Simulation summary

Q: What does DFT-LDA give for diamond (C) (+2.4% biaxial strain in the (110) plane)?
A: The strain energy is 23.80 meV atom⁻¹ and the avg. in-plane stress (+ = tension) is 28.31 GPa.

Q: What does DFT (r2SCAN) give for LiBiO2 [C2/c]?
A: The theoretical smallest direct gap is 2.257 eV.

Q: What does PET-OMAD-S (machine-learned potential) give for NaKCd2As2 [P4mm]?
A: The Hill shear modulus is 14.53 GPa, the Young's modulus E in the Hill approximation is 37.09 GPa, the elastic tensor component C11 is 64.50 GPa, the elastic tensor component C12 is 13.92 GPa, the elastic tensor component C13 is 16.91 GPa and the elastic tensor component C33 is 34.14 GPa.

Q: What does N12 give for CaYZn4 [F-43m]?
A: The E_f is -0.26 eV/atom.

Task: estimate the MEAM (force field) result for face-centered cubic V.
Answer: ΔE vs. BCC 76.52 meV atom⁻¹

Task: estimate the EAM (force field) result for ZrTiPt [P4/nmm].
Answer: elastic tensor component C44 62.70 GPa, Poisson's ratio (Hill) 0.403, longitudinal acoustic velocity (polycrystalline average) 4.192 km/s, transverse acoustic velocity v_T in polycrystalline form 1.693 km/s and elastic Debye temperature θ_D 214.5 K

Task: estimate the r²SCAN+SOC result for NbMo4Pt2Rh [P-4m2].
Answer: density of states within about 0.2 eV of the Fermi energy 0.646 states/eV per atom

Q: What does hybrid DFT (HSE06) give for InGaZnO4 [R3m] (-3% biaxial strain in the (11-20) plane, other dimensions held)?
A: The theoretical band gap is 3.24 eV.
Experimentally, unstrained InGaZnO4 (R-3m) has a band gap of 3.5 eV (single crystal).

Task: estimate the hybrid DFT (HSE06) result for Ti3Ni [P4/mmm] (on the lattice of Zr3Ni).
Answer: density of states within about 0.2 eV of the Fermi energy 0.977 states/eV per atom and average electron speed at the Fermi level 2.601 10⁵ m/s

Task: estimate the optB86b-vdW result for CdZnS2 [Cm] (remark: doubtful: it includes the strain energy of another functional's geometry).
Answer: E_f -0.79 eV/atom

Q: What does DFT (r2SCAN) give for Mg2Zn3 [R-3m] (remark: without LO-TO splitting)?
A: The highest phonon wavenumber at q = 0 (without LO–TO splitting) is 248 cm^-1.

Task: estimate the DFT (r2SCAN) result for Rh [R-3m].
Answer: wavenumber of the lowest-lying optical phonon at the Brillouin zone centre (negative if imaginary) 117.4 cm^-1

Q: What does DFT-LDA give for YCu5As [P4/mmm]?
A: The density of states within about 0.2 eV of the Fermi energy is 0.433 states/eV per atom.

Q: What does r²SCAN+rVV10 give for MgHg3S2Se2 [R3m]?
A: The volume per atom is 26.5 Å^3/atom.

Q: What does DFT-LDA give for WCu2Ni [Pmmm]?
A: The density of states within about 0.2 eV of the Fermi energy is 0.661 states/eV per atom.

Q: What does PET-OMAD-S (machine-learned potential) give for InGa3P2Sb2 [P-4m2]?
A: The Hill shear modulus is 24.96 GPa, the Young's modulus E in the Hill approximation is 65.69 GPa, the elastic tensor component C11 is 96.51 GPa, the elastic tensor component C12 is 34.50 GPa, the elastic tensor component C13 is 46.48 GPa and the elastic tensor component C33 is 86.53 GPa.

Task: estimate the DFT (r2SCAN) result for K2HSI [P21/m].
Answer: a-axis length 6.899 Å, b 4.952 Å, c 9.344 Å, D_calc 2.499 g/cm3, mean nearest-neighbour distance 2.419 Å and lattice angle β of the conventional cell 97.47 °

Task: estimate the hybrid DFT (HSE06) result for Cs2SrSn2Se3S [Cm].
Answer: highest Γ-point phonon frequency of the simulation cell 233.2 cm^-1 and excess enthalpy over a mechanical mixture of C2/m Cs2SrSn2Se4 and C2/m Cs2SrSn2S4 3.806 meV atom⁻¹

Q: What does hybrid DFT (HSE06) give for Ti2MoGa [P4/mmm] (on the lattice of Ti2MoAl)?
A: The theoretical band gap is 0.00 eV.

Q: What does PET-OMat-S (machine-learned potential) give for BaRu2Cd [R-3m]?
A: The wavenumber of the lowest-lying optical phonon at the Brillouin zone centre (negative if imaginary) is 39.30 cm^-1.

Task: estimate the DD-RSH-CAM result for Zn2SSe [P-4m2].
Answer: theoretical smallest direct gap 3.417 eV

Q: What does DFT (PBEsol) give for NbTi5C6 [P-3m1]?
A: The bulk elastic modulus is 276 GPa.

Task: estimate the DFT (r2SCAN) result for δ-AuSn [P63/mmc] (+1% uniaxial strain along [11-20]) (remark: doubtful: the k-mesh, or the interpolation on it, may be too coarse).
Answer: volume per atom 23.0 Å^3/atom
Experimentally, unstrained AuSn (P63/mmc) has a volume of 22.35 Å³/atom (diffraction).

Q: What does HLE17 give for Al2SbAs [P-4m2] (4 + 4 superlattice)?
A: The theoretical band gap is 1.55 eV.